Within r²SCAN, a HfTiCrN3(11-20) slab [P3m1] (4.6 Å film) (remark: not the ground state) is found to have a mean density of states in a window of roughly ±0.2 eV centred on EF of 0.368 states/eV per atom, an electron spin polarization in an energy window around EF of 29.79 % and a max. atomic spin moment ms of 3.363 μB. Within GGA-PBEsol, a NpNaCO5(100) slab [Pmn21] (9.7 Å film) is found to have a max. atomic spin moment ms of 1.665 μB. a Cs3ClBr2(10-10) slab [P-3m1] (8.7 Å film) was studied in HSE, where its electron affinity χ equals 1.5 eV. A Te-on-S substitution (Te_S) (next to 6 Pb) in Sn2Pb3S2Se3 [R3m] (1 in 8) was studied in GGA-PBEsol, where its substitutional energy equals 0.6 eV. Within r²SCAN, an AlPtTa(110) slab [F-43m] (19.1 Å film) is found to have a work function of 4.3 eV. YLuCl2Br4 [C2] was studied in r2SCAN+D3(BJ), where its reciprocal of the direction-averaged inverse hole effective mass equals 1.391 m₀, its Hill shear modulus equals 6.44 GPa, its Young's modulus (Voigt–Reuss–Hill average) equals 16.32 GPa, its mixing enthalpy with respect to C2/m YClBr2 and C2/m LuClBr2 equals 0.148 meV/atom and its Poisson's ratio (Hill) equals 0.268. Within r2SCAN+rVV10, a Mo-on-Ge substitution (Mo_Ge) in Hf3Ge2 [P4/mbm] (1 in 12) (remark: doubtful: it includes the strain energy of another functional's geometry) is found to have a substitutional energy of 3.2 eV. Within r2SCAN+D3(BJ), In2Zn2S5 [R3m] is found to have an enthalpy of formation of -0.8 eV/atom. Within r2SCAN+D3(BJ)-ATM, a Ge-on-Bi substitution (Ge_Bi) in Cs4Au2AsBi [Amm2] (1 in 4) is found to have a net spin magnetisation per cell of 1 μB and a max. atomic spin moment ms of 0.224 μB. CrRb3H6 [Fm-3m] was studied in r2SCAN+rVV10 (remark: doubtful: it includes the strain energy of another functional's geometry), where its enthalpy of formation equals -0.3 eV/atom. a SrGeV2O8(100) slab [C2/m] (8.4 Å film) was studied in SCAN+rVV10, where its electron affinity χ equals 5.3 eV. Zn substituting for Al in ZrCuAl2 [P4/mmm] (1 in 16) was studied in LDA (remark: doubtful: it includes the strain energy of another functional's geometry), where its substitutional energy equals 0.5 eV. Within MVS, Y4SbAsSe2 [P2/m] is found to have a mean density of states in a window of roughly ±0.4 eV centred on EF of 0.322 states/eV per atom. Within GGA-PBEsol, Zn2AgCu3Sr4 [Cm] is found to have a longitudinal sound speed in the polycrystalline material of 3.394 km/s, a vt (polycrystal) of 1.821 km/s and a Debye temperature ΘD from the average sound velocity of 209.4 K. Within r²SCAN, diiron boride [I4/mcm] (remark: doubtful) is found to have an atomic volume of 9 Å^3/atom. In the lab, Fe2B (I4/mcm) shows a volume of 9.24 Å³/atom (diffraction). SnCoRuMn [F-43m] was studied in r²SCAN, where its lowest optical phonon frequency at Γ (imaginary shown as negative) equals 184.9 cm-1. an ordered Cd0.8Zn0.2S0.8Se0.2(11-20) slab [R3m] (6.1 Å film) was studied in r2SCAN+D4, where its calculated minimum vertical band gap equals 2.174 eV. An atomically thin sheet of CrAg2Br6 [R-3] (1 layer) was studied in MGGAC, where its work function equals 6.8 eV. Within HSE, a Ga-on-Al substitution (Ga_Al) in AlCuCr [P4/nmm] (1 in 8) is found to have a mean density of states in a window of roughly ±0.4 eV centred on EF of 0.263 states/eV per atom. ordered Ta0.25Nb0.75Sn2 [P422] was studied in r²SCAN, where its bulk elastic modulus equals 105 GPa. Within SCAN+rVV10, a neutral Y-on-Sn antisite defect (Y_Sn) (9-fold site) in Sn3Y4La2O2 [I4/mmm] (33-atom cell, from the pure elements) (remark: doubtful: it includes the strain energy of another functional's geometry) is found to have a defect formation enthalpy ΔHf of 3.8 eV. Within LDA, an Al2AgSrSi(100) slab [Imm2] (4.2 Å film) (remark: doubtful: it includes the strain energy of another functional's geometry) is found to have a specific surface energy of 1.1 J m⁻². Hf4SnC2Bi [P-6m2] was studied in r2SCAN+SOC (remark: doubtful), where its mean density of states in a window of roughly ±0.4 eV centred on EF equals 0.376 states/eV per atom. A Li-on-Au substitution (Li_Au) in Au3Ir2Hf3 [P-62m] (1 in 9) was studied in HSE12s (remark: doubtful), where its mean density of states in a window of roughly ±0.4 eV centred on EF equals 0.377 states/eV per atom. Within LDA, the (101) surface of Ti5In4Al [P4/mmm] (11.6 Å film) is found to have a calculated band gap of 0.0 eV. Within LDA, a Ga2InBAs4(010) slab [Cm] (5.9 Å film) is found to have a calculated minimum vertical band gap of 0.209 eV. Within HISS+SOC, AgS2 [Pa-3] is found to have a mean density of states in a window of roughly ±0.4 eV centred on EF of 0.394 states/eV per atom. Within GGA-PBEsol, the neutral Sb vacancy (V_Sb) in Ca2Sr3Sb3 [P63/mcm] (32-atom cell, from the pure elements) is found to have a defect formation enthalpy ΔHf of 3.2 eV. Within GGA-PBEsol, the neutral Zr vacancy (V_Zr) (site 1 of 2) in Mo3TiZr2N6 [P312] (36-atom cell) is found to have a mean density of states in a window of roughly ±0.4 eV centred on EF of 0.369 states/eV per atom. Within r²SCAN, a HfBa2Se4(100) slab [I4/mmm] (7.7 Å film) is found to have a specific surface energy of 0.5 J m⁻². Within MACE-MPA-0 (machine-learned potential), PtNiNb4 [P2/m] is found to have an atomic volume of 16 Å^3/atom. Within r²SCAN, a Bi-on-As substitution (Bi_As) (next to 4 Ga) in Ga2In2BAs5 [I-4m2] (1 in 25) is found to have a lattice parameter a of 3.985 angstrom, a unit cell dimension c of 29.26 angstrom, a mean distance between the dopant and its 4 nearest neighbours of 2.647 angstrom and a change in average atomic volume of 1.425 %.